Calculated properties

We ran GGA-PBE on GeSc2S2Te2 (space group I-4m2) and found that its volume is 24.8 Å³ per atom.

When tetragonal platinum(II) sulfide (space group P4<sub>2</sub>/mmc, no. 131) (-2% biaxial strain in the (001) plane) is calculated with optB88-vdW, the volume is 18.7 Å³ per atom. In experiments on unstrained PtS (P42/mmc), the volume is 18.36 Å³/atom (diffraction).